First-principles data

Formula; Symmetry; Case; Theory; Remark; Result; lab value
HfRh4In2Si; P4/mmm, #123; -2% biaxial strain in the (001) plane; r2SCAN meta-GGA; doubtful; elastic strain energy 8.242 meV per atom; -
LuSc5Se4P4; P-1, #2; -; r2SCAN meta-GGA; -; volume per atom 23 Å3/atom; -
CsGaTe2; Ama2; -; r2SCAN meta-GGA; doubtful: two programs disagree under PBEsol; volume per atom 46 Å3/atom; CsGaTe2 (C2/c): volume 38.40 Å³/atom (diffraction)
BaSrTi2O6; P4/mmm, #123; +1.6% biaxial strain in the (001) plane; r2SCAN meta-GGA; -; "unit-cell edge length a 4.019 angstrom; c-axis lattice parameter 7.830 angstrom; D_calc 5.470 g/cm³; average nearest-neighbor distance 2.141 angstrom; minimum first-shell distance around Ba 2.842 angstrom; maximum first-shell Ba–neighbour separation r_max 2.848 angstrom"; -